DFT results

* BiGaO3 (Cm), at 3 GPa: DFT (PBEsol) theoretical smallest direct gap 2.725 eV
* KTO (KTaO3) (Cmmm): hybrid DFT (HSE06) theoretical smallest direct gap 4.327 eV [experimental value: KTaO3 (Pm-3m): smallest direct gap 4.35 eV (single crystal, spectroscopic ellipsometry)]
* Ba2ScAlO5 (Imma): SCAN0 theoretical smallest direct gap 5.699 eV
* ZnHOF (Pmn21): DD-r2SCANH theoretical smallest direct gap 7.147 eV
* BaPbWO6 (P312): hybrid DFT (HSE06) theoretical smallest direct gap 2.688 eV
* CaY4Se7 (Cm): GW (G₀W₀@PBEsol) theoretical smallest direct gap 2.119 eV
* AgCuGa2Se4 (I-42m), at the lattice parameters of AgCuAl2Se4: evGW0@r2SCAN theoretical smallest direct gap 0.630 eV
* GeSi4 (I-4m2), at p = 1 GPa: SCAN theoretical smallest direct gap 0.712 eV
* Cd3ZnSe4 (P-43m), at 10 GPa: GLLB-SC theoretical smallest direct gap 1.975 eV
* Ta3NbCo4Ge4 (P-43m), +0.5% uniaxial strain along [110]: HSE12 theoretical smallest direct gap 2.155 eV, energy relative to the unstrained cell 0.360 meV/atom, uniaxial stress, positive in tension 1.550 GPa
* silver aluminium sulfide (AgAlS2) (Pna21): DD-RSH-CAM theoretical smallest direct gap 4.039 eV [experimental value: AgAlS2 (I-42d): band gap 3.13 eV (single crystal, room-temperature gap)]
* GeSi2 (P-3m1), ε_biax = -3% in the (0001) plane: DFT (PBEsol) (remark: doubtful: the gap is so narrow that the bands may be crossed or inverted) theoretical smallest direct gap 1.365 eV